Simulation summary

* La3TiO6 (space group Cmc21): PBEsol+DMFT at 600 K share of one kind of magnetic ion in the states at the poorer edge of the gap by DMFT 52 %
* (10-10)-oriented scandium dihydrogen phosphate surface (space group R3c): r2SCAN+rVV10 surface energy 0.3 J/m2
* (1 1 2)-oriented NiTh4N4 surface (space group P4/nmm), spin-restricted: DFT (r2SCAN) work function 2.4 eV
* (10-11)-oriented Ti2Nb7MoTe16 surface (space group P-6m2): DFT (r2SCAN) surface energy 0.6 J/m2
* Mg3SbN (space group P63/mmc): hybrid DFT (HSE06) calculated band gap 0.5 eV [experiment: Mg3SbN (Pm-3m): smallest direct gap 1.3 eV (film, 295 K, optical absorption onset)]
* HgSc2SiO6 (space group C2/c): r2SCAN+rVV10 volume 12 Å³/atom
* BiGaO2 (space group P-1): r2SCAN+rVV10 magnetic moment 0.0 μB/atom
* MgBe5N4 (space group R3m): a search for other structures (r2SCAN, from learned potentials' guesses) height above the crystal of the lowest other structure that a search finds 26 meV per atom